* LuHfSbO₆ [P312]: HSE06 hybrid DFT calculated minimum vertical band gap 4.983 eV
* BaB₂GeO₆ [R3̄]: TM calculated minimum vertical band gap 4.745 eV
* Sr2TeF2 [I4/mmm]: WC calculated minimum vertical band gap 2.572 eV
* defect chalcopyrite CdGa₂Se₄ [I4̄]: HSE06 hybrid DFT calculated minimum vertical band gap 2.403 eV [expt.: smallest direct gap 2.43 eV (optical absorption)]
* anatase TiO2 [I41/amd], +1% uniaxial strain along [110]: DD-RSH-CAM calculated minimum vertical band gap 4.824 eV [expt.: unstrained TiO2 (anatase, I41/amd): smallest direct gap 3.98 eV (experiment quoted from earlier work)]
* BeZn₄Se₂Te₃ [Cm], at 3 GPa: evGW0@r2SCAN calculated minimum vertical band gap 2.809 eV
* wurtzite MgTe, +1.5% shear strain between [11-20] and [1-100]: HSE06 hybrid DFT calculated minimum vertical band gap 3.267 eV [expt.: unstrained MgTe (β, wurtzite, P63mc): band gap 3.49 eV (direct)]
* BeS [P3̄m1], -2% biaxial strain in the (0001) plane: DD-PBE0 calculated minimum vertical band gap 6.575 eV
* NaAgO₂ [C2/c]: evGW0@r2SCAN calculated minimum vertical band gap 4.037 eV
* YGaN₂ [P4̄m2]: GLLB-SC calculated minimum vertical band gap 2.748 eV
* Sr₂CaO₃ [P3̄m1]: r2SCAN meta-GGA calculated minimum vertical band gap 3.996 eV
* Ba₄CaS₅ [R3̄m]: r2SCANh calculated minimum vertical band gap 3.338 eV
* Cd₃Zn₂Te₅ [R3m]: TASK calculated minimum vertical band gap 1.943 eV [expt.: Zn0.40Cd0.60Te (alloy, F-43m): band gap 1.84 eV (film, 4.5 K, exciton photoluminescence plus binding energy)]
* Pb2Cd2SSe3 [Pm]: DFT (PBEsol) calculated minimum vertical band gap 0.430 eV
* SnSi₃ [P3m1]: HSE06 hybrid DFT calculated minimum vertical band gap 0.687 eV
* LiTiPtAl [F4̄3m]: HSEsol calculated minimum vertical band gap 2.129 eV
* CaHgZn₂Te₄ [I4̄]: HSE06 hybrid DFT calculated minimum vertical band gap 1.537 eV
* Cd6Te5Se [Cm], +2.25% biaxial strain in the (010) plane: SCAN calculated minimum vertical band gap 0.573 eV
* cubic perovskite CsYbCl₃: DFT (PBEsol) (remark: doubtful; 4f levels left out) calculated minimum vertical band gap 5.574 eV
* AlPS4 [I-4]: DFT-LDA calculated minimum vertical band gap 2.469 eV
* RbSr₂TaO₅ [Immm]: GW (G0W0 from HSE06) calculated minimum vertical band gap 5.752 eV
* Cs₂AuCuSe₂ [C2/m]: DFT-LDA calculated minimum vertical band gap 1.276 eV
* double perovskite Ca₃WO₆, +1.5% shear strain between [100] and [010]: DD-r2SCANH calculated minimum vertical band gap 5.905 eV
* sphalerite-type CdTe, +3.38% shear strain between [001] and [110]: HSE06 hybrid DFT calculated minimum vertical band gap 1.425 eV [expt.: unstrained CdTe (F-43m): band gap 1.56 eV (bulk)]
* In₃P₂As [P4̄m2]: HSE12 calculated minimum vertical band gap 1.277 eV
* marcasite FeS₂, +1.5% biaxial strain in the (001) plane: HSE06 hybrid DFT calculated minimum vertical band gap 3.003 eV
* Zr2Pt2GeC [R3m]: DFT-LDA calculated minimum vertical band gap 0.274 eV
* Sn₂PtSe₆ [P3̄1m], +0.75% biaxial strain in the (0001) plane: DD-RSH-CAM calculated minimum vertical band gap 1.702 eV
* RhAsSe [P213]: DFT-LDA calculated minimum vertical band gap 1.350 eV
* Cs₂AuCl [Cmcm]: HSE06 hybrid DFT calculated minimum vertical band gap 1.039 eV
* β-SrCN2 [R-3m], +1.8% shear strain between [11-20] and [0001]: MN12-SX calculated minimum vertical band gap 4.408 eV
* IrPS [P2₁3], +3.6% uniaxial strain along [001]: DFT (PBEsol) calculated minimum vertical band gap 2.181 eV